Simulation summary

PET-OMat-S (machine-learned potential) predicts that Li2PbSrH6 (space group P4/mmm) (remark: without LO-TO splitting) has a top zone-centre optical mode of 1122 cm⁻¹.
PET-OMat-S (machine-learned potential) gives PtNiCu3 (space group R3m) (+3% biaxial strain in the (0001) plane, other dimensions held) a strain energy of 26.46 meV per atom and an average in-plane normal stress (+ tensile, − compressive) of 10.24 GPa.
LAK gives MgNiF4 (space group Cmmm) a largest local spin magnetic moment μ_spin of 1.785 μB.
MACE-MPA-0+D3(BJ) (machine-learned potential) gives cubic perovskite barium zirconate (using the SrZrO3 cell parameters) a G_VRH of 98.79 GPa, a modulus of elasticity (Hill average) of 252.0 GPa, an elastic stiffness coefficient c11 of 360.9 GPa, an elastic stiffness coefficient c12 of 100.2 GPa, an elastic stiffness coefficient c44 of 81.97 GPa and a Poisson's ratio ν_H in the Hill approximation of 0.276. When unstrained BaZrO3 (Pm-3m) is measured, the Young's modulus is 240.5 GPa (polycrystal, 96% dense, 298 K) and the Poisson's ratio is 0.237 (polycrystal, 96% dense, 298 K). When unstrained BaZrO3 (cubic perovskite, Pm-3m) is measured, the shear modulus is 103 GPa.
r2SCAN+D3(BJ) gives W3NbS5Se3 (space group P3m1) a volume of 19.2 A^3/atom.
SevenNet-0 (machine-learned potential) gives LiCuCl2 (space group R-3m) a volume of 16.7 A^3/atom.
PBE+D3(BJ) gives Cd3SeTe2 (space group Imm2) (sheared by +3.6% between the [010] and [100] axes) an average electron effective mass of 0.06 m0.
GLLB-SC predicts that wurtzite boron phosphide (space group P63mc) has a calculated energy band gap of 1.55 eV. In experiments on BP (zincblende, F-43m), the band gap is 2.1 eV (300 K).
r2SCAN predicts that Cd2SeTe (space group P-6m2) (at 3 GPa) has an electronic density of states near the Fermi level (within about 0.2 eV) of 0.094 states/eV per atom.
PBE predicts that α-quartz germania (remark: without LO-TO splitting) has a top zone-centre optical mode of 882 cm⁻¹. When it is measured, the highest zone-centre phonon is 960 cm⁻¹ (Raman).
PBE predicts that cobalt (space group Fm-3m) ((110) biaxial strain, ε = -0.5%) has a magnetic moment per atom of 1.62 μB per atom. Measurements on unstrained Co (fcc, Fm-3m) find a saturation moment per atom of 1.7 μB (approximate value).
r2SCAN predicts that mohite (dicopper tin trisulfide) ((001) biaxial strain, ε = +2.4%) has a longest Cu–neighbour distance in the first coordination sphere of 2.376 angstrom and a (001) out-of-plane strain of -1.693 %.